{"formula": "Ga6Te3SeS2", "sg": "#8", "xc": "HSE06+D3(BJ)", "calculated widest gap near the Fermi level [eV]": 1.551, "calculated gap between filled and empty levels [eV]": 1.551}
{"formula": "ZrSi3O8", "sg": "#65", "xc": "evGW0@r2SCAN", "calculated widest gap near the Fermi level [eV]": 5.485, "calculated gap between filled and empty levels [eV]": 5.485}
{"formula": "As2O3", "case": "neutral oxygen monovacancy (VO) (site 2 of 3) in a sheet, supercell of 20 atoms", "xc": "DFT-HSE06", "calculated widest gap near the Fermi level [eV]": 3.688, "calculated gap between filled and empty levels [eV]": 3.688}
{"formula": "ilmenite-type MgTiO3", "case": "lutetium on the magnesium site (LuMg), sublattice concentration 1/8", "xc": "r2SCAN+rVV10", "calculated widest gap near the Fermi level [eV]": 3.722, "calculated gap between filled and empty levels [eV]": 0.241, "expt.": "undoped MgTiO3 (R-3): band gap 3.7 eV (298 K)"}
{"formula": "FrLiHgSe2", "sg": "#119", "xc": "HSE12s", "calculated widest gap near the Fermi level [eV]": 1.653, "calculated gap between filled and empty levels [eV]": 1.653}
{"formula": "KNaGdTaO5", "sg": "P4/nmm", "case": "N substituting for O (6-fold site), 1 in 20", "xc": "DFT-PBEsol", "calculated widest gap near the Fermi level [eV]": 2.838, "calculated gap between filled and empty levels [eV]": 0.000}
{"formula": "FrSbO3", "sg": "#148", "case": "phosphorus on the oxygen site (PO), sublattice concentration 1/18", "xc": "DFT-HSE06", "calculated widest gap near the Fermi level [eV]": 2.248, "calculated gap between filled and empty levels [eV]": 2.248, "net spin moment of the cell [μB]": 1, "largest spin moment on one atom [μB]": 0.594}
{"formula": "CuGa2AsSe2", "sg": "#119", "xc": "DFT-HSE06", "calculated widest gap near the Fermi level [eV]": 0.907, "calculated gap between filled and empty levels [eV]": 0.907}
{"formula": "3R beta-CuCNS", "case": "boron on the carbon site (BC), sublattice concentration 1/13", "xc": "DFT-HSE06", "calculated widest gap near the Fermi level [eV]": 2.830, "largest spin moment on one atom [μB]": 0.238, "expt.": "CuCNS (β, R3m): optical gap 3.6 eV (p-type, absorption edge at 345 nm, diffuse reflectance)"}
{"formula": "ullmannite-type IrBiS", "case": "tin on the bismuth site (SnBi), sublattice concentration 1/16", "xc": "DFT-HSE06", "calculated widest gap near the Fermi level [eV]": 1.363, "calculated gap between filled and empty levels [eV]": 0.000}
{"formula": "1T-TiS2", "case": "lanthanum on the titanium site (LaTi), sublattice concentration 1/9", "xc": "r2SCAN+D3(BJ)", "calculated widest gap near the Fermi level [eV]": 0.422, "calculated gap between filled and empty levels [eV]": 0.000, "expt.": "undoped TiS2 (CdI2 type, P-3m1): band gap 0.3 eV (single crystal)"}
{"formula": "Ga3Al3P4As2", "sg": "#8", "case": "neutral gallium monovacancy (VGa) (site 3 of 3), supercell of 36 atoms", "xc": "DFT-HSE06", "remark": "doubtful: the moment doesn't fit the electron count, so bands are partly filled on this k-mesh", "calculated widest gap near the Fermi level [eV]": 1.409, "calculated gap between filled and empty levels [eV]": 0.000, "net spin moment of the cell [μB]": 1.499, "largest spin moment on one atom [μB]": 0.306}
{"formula": "MgAs2", "sg": "#98", "xc": "DFT-HSE06", "calculated widest gap near the Fermi level [eV]": 1.553, "calculated gap between filled and empty levels [eV]": 1.553}
{"formula": "Sr3Ca3As4P2", "sg": "#189", "case": "neutral calcium-on-strontium antisite defect (CaSr), supercell of 36 atoms", "xc": "HLE16", "calculated widest gap near the Fermi level [eV]": 0.561, "calculated gap between filled and empty levels [eV]": 0.561}
{"formula": "Cd3S2Se", "sg": "#71", "case": "neutral oxygen in an interstitial position (O_i), supercell of 30 atoms", "xc": "DFT-HSE06", "calculated widest gap near the Fermi level [eV]": 1.342, "calculated gap between filled and empty levels [eV]": 1.342}
{"formula": "CuF3", "sg": "P6322", "case": "Zn substituting for Cu, 1 in 6", "xc": "B3PW91", "calculated widest gap near the Fermi level [eV]": 0.733, "calculated gap between filled and empty levels [eV]": 0.000, "net spin moment of the cell [μB]": 3, "largest spin moment on one atom [μB]": 1.166}
{"formula": "4H-SnS2", "case": "palladium on the tin site (PdSn), sublattice concentration 1/8", "xc": "DFT-HSE06", "calculated widest gap near the Fermi level [eV]": 1.780, "calculated gap between filled and empty levels [eV]": 1.780, "expt.": "undoped SnS2 (4-layer polytype, P63mc): band gap 2.22 eV (optical absorption)"}
{"formula": "AgP2BiS6", "sg": "P-1", "case": "Sb substituting for Bi, 1 in 4", "xc": "DFT-HSE06", "calculated widest gap near the Fermi level [eV]": 2.163, "calculated gap between filled and empty levels [eV]": 2.163, "expt.": "undoped AgP2BiS6 (P-1): band gap 1.7 eV (powder, 295 K, diffuse reflectance)"}
{"formula": "Sn6SiO8", "sg": "#119", "case": "lead on the tin site (PbSn), sublattice concentration 1/12", "xc": "DFT-HSE06", "calculated widest gap near the Fermi level [eV]": 2.123, "calculated gap between filled and empty levels [eV]": 2.123}
{"formula": "InSnI3", "sg": "#63", "case": "bromine on the iodine site (BrI) (site 2 of 2), sublattice concentration 1/18", "xc": "DFT-PBEsol", "calculated widest gap near the Fermi level [eV]": 1.360, "calculated gap between filled and empty levels [eV]": 1.360}
{"formula": "ThTa2O7", "sg": "#12", "xc": "DFT-PBEsol", "calculated widest gap near the Fermi level [eV]": 2.685, "calculated gap between filled and empty levels [eV]": 2.685}
{"formula": "Al2NP", "sg": "#156", "xc": "PBE0-1/3", "calculated widest gap near the Fermi level [eV]": 1.853, "calculated gap between filled and empty levels [eV]": 1.853}
{"formula": "InAlN2", "sg": "#156", "case": "neutral aluminum-on-indium antisite defect (AlIn), supercell of 36 atoms", "xc": "GW (G0W0 from r2SCAN)", "calculated widest gap near the Fermi level [eV]": 2.210, "calculated gap between filled and empty levels [eV]": 2.210, "expt.": "Al0.5In0.5N (alloy, wurtzite, P63mc): optical gap 2.56 eV (film, sputtered on sapphire, degenerate n-type 10^20-10^21 cm-3, Burstein-Moss shifted)"}
{"formula": "AgInSSe", "sg": "#24", "xc": "B3LYP", "calculated widest gap near the Fermi level [eV]": 1.407, "calculated gap between filled and empty levels [eV]": 1.407}
{"formula": "Ag2Cr3TaS8", "sg": "#166", "case": "neutral sulfur monovacancy (VS) (next to 1 Ag and 3 Cr), supercell of 28 atoms", "xc": "r2SCAN+rVV10", "calculated widest gap near the Fermi level [eV]": 0.584, "calculated gap between filled and empty levels [eV]": 0.584}
{"formula": "GeBi4Te7", "sg": "#164", "case": "lithium on the bismuth site (LiBi) (site 2 of 2), 8.33% Li substitution", "xc": "rVV10", "calculated widest gap near the Fermi level [eV]": 0.514, "calculated gap between filled and empty levels [eV]": 0.000, "expt.": "undoped GeBi4Te7 (P-3m1): band gap 0.21 eV (powder, temperature dependence of resistivity in the intrinsic region)"}
{"formula": "PbC2N2S2", "sg": "C2/c", "case": "neutral N vacancy, 28-atom cell", "xc": "DD-RSH-CAM", "calculated widest gap near the Fermi level [eV]": 2.075, "calculated gap between filled and empty levels [eV]": 2.075, "net spin moment of the cell [μB]": 1, "largest spin moment on one atom [μB]": 0.177}
{"formula": "W3MoS3Te5", "sg": "#1", "case": "neutral sulfur monovacancy (VS) (site 3 of 3), supercell of 24 atoms", "xc": "DFT-HSE06", "calculated widest gap near the Fermi level [eV]": 0.474, "calculated gap between filled and empty levels [eV]": 0.474}
{"formula": "Al7P6Sb", "sg": "#146", "case": "silicon on the phosphorus site (SiP) (site 2 of 2), sublattice concentration 1/24", "xc": "DFT-HSE06", "calculated widest gap near the Fermi level [eV]": 1.542, "calculated gap between filled and empty levels [eV]": 0.000}
{"formula": "Rb2RhCo2S4", "sg": "#69", "case": "iridium on the cobalt site (IrCo), sublattice concentration 1/8", "xc": "evGW0@r2SCAN", "calculated widest gap near the Fermi level [eV]": 0.787, "calculated gap between filled and empty levels [eV]": 0.787}
{"formula": "Ca9Sn3O2", "sg": "P-3m1", "case": "As substituting for Sn (site 2 of 2), 1 in 6", "xc": "DFT-HSE06", "calculated widest gap near the Fermi level [eV]": 0.490, "calculated gap between filled and empty levels [eV]": 0.000}
{"formula": "MgTl2MnF6", "sg": "#225", "case": "chlorine on the fluorine site (ClF), sublattice concentration 1/18", "xc": "DD-RSH-CAM", "calculated widest gap near the Fermi level [eV]": 5.356, "calculated gap between filled and empty levels [eV]": 5.356, "net spin moment of the cell [μB]": 15, "largest spin moment on one atom [μB]": 4.572}